DFT results

When chalcopyrite silver gallium diselenide in I4̄2d, tetragonal is calculated with PBE, the magnetization M is 0.00 μ_B/atom.
We ran r²SCAN on V4PdP5 in P63/mmc and found that its mean atomic volume is 14.2 Å3/atom.
We ran r2SCAN+rVV10 on Ti₄MnBi₂ in I4/mcm, tetragonal and found that its mean atomic volume is 19.7 Å3/atom.
When Pt₂ThO₆ in P2₁/m, monoclinic is calculated with r2SCAN+rVV10, the magnetization M is 0.00 μ_B/atom.
When Os6GaB3 in P-6m2 (no spin) is calculated with r²SCAN, the mean atomic volume is 11.8 Å3/atom.
When K₄CuO₄ in I4̄, tetragonal is calculated with r²SCAN, the mean atomic volume is 19.7 Å3/atom.
In the lab, MnGa4 (Im-3m) shows an ordered moment of 0.8 μB (for Mn, at 1.5 K, by neutron powder diffraction, on a polycrystal). When MnGa₄ in Im3̄m, cubic is calculated with PBE, the largest site-resolved magnetic moment is 1.21 Bohr magnetons, the Js is 0.00 T, the absolute value of the spin polarization at EF is 0.0 % and the energetic preference for ferromagnetism over the lowest-lying alternative ordering is -45 meV per magnetic atom.
We ran r2SCAN+U on CsCr2F6 in P212121 and found that its largest site-resolved magnetic moment is 3.12 Bohr magnetons, its Js is 0.00 T and its energetic preference for ferromagnetism over the lowest-lying alternative ordering is -2.4 meV per magnetic atom.
When Be₂MoI₂Cl₅ in Pma2, orthorhombic is calculated with r2SCAN+U, the density is 2.91 g/cm^3 and the E_compound − E_competing phases is 38 meV/atom.
When LiYbAs in P6̄2m, hexagonal is calculated with r²SCAN, the E_form is -1.21 eV atom⁻¹.
When Ni₇O₈ in P4/mmm, tetragonal is calculated with r2SCAN+U, the largest site-resolved magnetic moment is 1.69 Bohr magnetons, the Js is 0.00 T, the absolute value of the spin polarization at EF is 0.0 % and the energetic preference for ferromagnetism over the lowest-lying alternative ordering is -61 meV per magnetic atom.
We ran r2SCAN+D4 on Hg₃(HF₂)F in C2/m, monoclinic and found that its mean atomic volume is 16.5 Å3/atom.
We ran r²SCAN on L12 TaRh₃ and found that its E_form is -0.65 eV atom⁻¹.
When ZnFeMoO₄ in Imma, orthorhombic is calculated with r2SCAN+U, the density is 5.87 g/cm^3 and the E_compound − E_competing phases is 3 meV/atom.
When Li7Rh in Pmna is calculated with PBEsol, harmonic, the softest optical mode frequency at q = 0 in GGA-PBEsol (negative if unstable) is 51 1/cm, the highest Γ-point phonon frequency without LO-TO splitting (PBEsol) is 450 1/cm, the minimum phonon wavenumber over wave vectors that double the unit cell (DFT-PBEsol, negative when imaginary) is 32 1/cm, the most negative imaginary-mode wavenumber calculated with the PBEsol functional (0 if none) is 0 1/cm, the ω_max (PBEsol phonons) is 455 1/cm and the ⟨ωph⟩ from PBEsol is 253 1/cm.
When SrCaCr₂P₂ in P4mm, tetragonal is calculated with r²SCAN, the magnetization M is 0.00 μ_B/atom.